Calculated properties

demicheleite-(Br) (bismuth sulfobromide) by r2SCAN+D3(BJ) => volume 27 Å³/atom; vs expt.: volume 26.00 Å³/atom (diffraction)
Nb2Zn2Co2O9 [P-3c1, #165] by PBE+U => largest spin moment on one atom 2.720 μB
AlKSTe [Pmm2, #25] by DFT-r2SCAN => longest distance from K to its first shell of neighbours 3.376 Å
Sn5MgO6 [P4mm], +2.25% biaxial strain in the (001) plane by rev-vdW-DF2 => volume 18 Å³/atom
Zn2Cd3S3Se2 [Cm, #8] by r2SCAN+D4 => mean electron mass 0.14 m_e
AgCoC2 [Amm2, #38] by MACE-MPA-0 (machine-learned potential) => energy of formation 1.0 eV/atom
MoRu2Ge2Si4 [Cm, #8] by DFT-PBEsol => energy of formation -0.3 eV/atom
Re3Te2Se2Br, sheet, +1% biaxial strain in its plane by HSE06@PBE => electron affinity 4.7 eV
Pb3C2Ge [P3m1, #156] by DFT-PBEsol => volume 22 Å³/atom
GeSi2N4 [Pm, #6], at 10 GPa by B3LYP => calculated band gap 5.9 eV
CdHgZnTe3 [Imm2], +1.5% biaxial strain in the (001) plane by Stillinger-Weber (force field) => volume 32 Å³/atom
fluorite-type strontium fluoride by GW (G0W0@PBE) => calculated band gap 10.2 eV
ScGaN2 [P3m1] by DFT-PBEsol => mean electron mass 0.26 m_e
Mn2Na2Si2O7 [Ama2, #40] by PBE+U => net moment 0.0 μB/atom
zinc-blende SiGe [F-43m, #216] by WC (remark: doubtful: it includes the strain energy of another functional's geometry) => energy of formation 0.0 eV/atom
AlGaO3 [R-3, #148], at 1.5 GPa by PET-OMat-S (machine-learned potential) => volume 9 Å³/atom